First-principles data

[r2SCAN] KLaSiS4 (P2_1/m), +2.4% biaxial strain in the (001) plane, other dimensions held: calculated smallest direct gap = 3.290 eV
[GW (G₀W₀@PBEsol)] AlB3P4 (P-43m), +0.5% uniaxial strain along [111]: calculated smallest direct gap = 1.498 eV
[LDA] GeSi5N8 (Pm), -3% biaxial strain in the (001) plane: calculated smallest direct gap = 4.482 eV
[mBJ] LiNaO (P4/nmm): calculated smallest direct gap = 6.236 eV
[GW (G₀W₀@PBE)] HfSiO4 (Cmmm): calculated smallest direct gap = 3.869 eV
[GW (G₀W₀@PBE)] low quartz (SiO2), +2% biaxial strain in the (0001) plane: calculated smallest direct gap = 8.971 eV [experiment: unstrained SiO2 (P42/mnm): optical gap = 8.75 eV (single crystal, 290 K, optical absorption threshold)]
[PBEsol] calcite-type NaNO3, -1.2% biaxial strain in the (0001) plane: calculated smallest direct gap = 3.303 eV
[PBE0@PBE] Ga5AlP6 (P3m1): calculated smallest direct gap = 2.907 eV
[PBE0@PBE] MoSSe (P-6m2), -0.5% uniaxial strain along [0001]: calculated smallest direct gap = 2.176 eV
[HSE06@PBE] Cs2ClBr (P4/mmm): calculated smallest direct gap = 5.567 eV
[LDA (VWN)] hexagonal BN, +0.5% biaxial strain in the (0001) plane: calculated smallest direct gap = 3.375 eV [experiment: BN (hexagonal (layered), P63/mmc): smallest direct gap = 6.42 eV (film, 300 K, photocurrent excitation spectroscopy)]
[PBEsol] Sc5In2N7 (C2/m), -2.25% biaxial strain in the (001) plane: calculated smallest direct gap = 0.715 eV